Formula & Symmetry & System & Functional & Volume [A^3/atom] & experiment \\
\hline
CsAlCl4 & P4/n, No. 85 & - & r²SCAN+rVV10 & 29.0 & CsAlCl4 (Pnma): volume = 32.35 Å³/atom (diffraction) \\
Be2CrF7 & R-3 & - & r²SCAN+U & 13.0 & - \\
Sc2CoGe2 & C2/m & - & r²SCAN & 17.0 & - \\
Sc2RhAl3 & P6_3/mmc, No. 194 & - & r²SCAN & 17.1 & - \\
Th4UC5 & I4/m, No. 87 & - & r²SCAN & 18.5 & - \\
Tl3Cd2AsI4 & P-4m2, No. 115 & - & r²SCAN+rVV10 & 35.7 & - \\
MnPd3Te4 & P-3m1, No. 164 & - & r²SCAN & 22.2 & - \\
Pa3O5Cl5 & Amm2, No. 38 & - & r²SCAN+rVV10 & 22.0 & - \\
LiFe2F6 & P321, No. 150 & - & r²SCAN & 11.1 & LiFe2F6 (P42nm): volume = 11.34 Å³/atom (diffraction) \\
CuGaSnSe4 & I-4 & - & r²SCAN+rVV10 & 24.6 & - \\
GaTaO4 & Pc, No. 7 & - & HSEsol & 10.0 & - \\
Mn2MoO4 & Fd-3m, No. 227 & - & r²SCAN & 11.9 & - \\
Sc(OH)2Br & P4_22_12, No. 94 & - & r²SCAN+rVV10 & 12.9 & - \\
Cs3Co2Fe3O10 & C2, No. 5 & - & r²SCAN+U & 19.6 & - \\
ScHfTaO6 & Cc & - & GGA-PBE & 13.8 & - \\
V2H2O & P-3m1, No. 164 & non-spin-polarized & r²SCAN & 7.2 & - \\